DFT results

Within r²SCAN, nickel palladium silicide (Ni₂PdSi) (#63) is found to have a volume of 12.1 Å³/atom.

alpha-V₂Mg₂O₇ (#14) was studied in r²SCAN, where its volume equals 11.7 Å³/atom. Experiment gives it a volume of 11.74 Å³/atom (diffraction).

GaNaGe₂O₆ clinopyroxene was studied in r2SCANh, where its volume equals 11.3 Å³/atom. Measurements on it find a volume of 11.46 Å³/atom (293 K, diffraction).

double perovskite NbHoBa₂O₆ was studied in r2SCAN0, where its volume equals 14.8 Å³/atom.

Within r²SCAN, yttrium copper antimonide (Y₃Cu₃Sb₄) (#220) is found to have a volume of 21.9 Å³/atom.

Sb3Te2 (R-3m) was studied in vdW-DF3-opt2, where its volume equals 31.4 Å³/atom.

Pd3Sn2Sb (Cmcm) was studied in r2SCAN+rVV10, where its volume equals 20.0 Å³/atom.

Within r2SCAN+rVV10, CdAg₂SiS₄ (#121) is found to have a volume of 21.9 Å³/atom.

Within r²SCAN, Ge3Te4 (P1) is found to have a volume of 29.4 Å³/atom.

copper zirconium telluride (Cu₄ZrTe₄) (#121) was studied in r²SCAN, where its volume equals 24.9 Å³/atom.

protactinium germanide (Pa₃Ge) (#221) was studied in r²SCAN, where its volume equals 22.4 Å³/atom.

Within r2SCAN+U, Ruddlesden-Popper Cr₂Sr₃O₇ is found to have a volume of 12.3 Å³/atom.

Within r²SCAN, Ce₂PSe (#141) is found to have a volume of 27.0 Å³/atom.

Within r²SCAN, Mn6FeRh (P4/mmm) is found to have a volume of 13.6 Å³/atom.

intermetallic CaRhBi (#62) was studied in PBEsol, where its volume equals 22.5 Å³/atom.

Within r²SCAN, intermetallic CuCd₂ (#70) is found to have a volume of 17.9 Å³/atom.

Within r2SCAN+rVV10, GaHgSbTe (#160) is found to have a volume of 31.3 Å³/atom.

zirconium titanium nitride (ZrTi₂N) (#65) was studied in r²SCAN, where its volume equals 15.1 Å³/atom.

strontium calcium oxide (SrCa₃O₄) (#65) was studied in r²SCAN, where its volume equals 14.6 Å³/atom.

Within r²SCAN, CdP4 (P21/c) is found to have a volume of 20.6 Å³/atom. Experiment gives it a volume of 20.67 Å³/atom (diffraction).

Within r²SCAN, Y₅SbSe₄ (#71) is found to have a volume of 25.1 Å³/atom.

V5Cr (Cmmm) was studied in r²SCAN, where its volume equals 13.0 Å³/atom.

calcium lanthanum platinum boride (CaLaPt₈B₂) (#191) was studied in r²SCAN, where its volume equals 16.4 Å³/atom.

Within r²SCAN, Al2Hf5N3 (R-3m) is found to have a volume of 14.8 Å³/atom.

Within r2SCAN+rVV10, thallium scandium selenide (Tl₃ScSe₃) (#11) is found to have a volume of 28.9 Å³/atom.

Nb3AuZn (I4mm) was studied in r²SCAN, where its volume equals 17.1 Å³/atom.

manganese indium chloride (Mn₃In₂Cl₈) (#12) was studied in r²SCAN, where its volume equals 28.1 Å³/atom.

Within r2SCAN+rVV10, intermetallic Pt₇Au₂ (#162) is found to have a volume of 15.5 Å³/atom.

Within r²SCAN, intermetallic Y₃Rh (#62) (no spin) is found to have a volume of 27.2 Å³/atom.

neodymium nickel chloride (NdNiCl) (#164) was studied in r2SCAN+rVV10, where its volume equals 23.5 Å³/atom.

Within r2SCAN+rVV10, barium strontium bismuth nitride (Ba₃Sr₃Bi₂N₂) (#194) is found to have a volume of 30.7 Å³/atom.

RhTe2 (Pa-3) was studied in r2SCAN+rVV10, where its volume equals 22.6 Å³/atom. Experimentally, it has a volume of 22.27 Å³/atom (diffraction).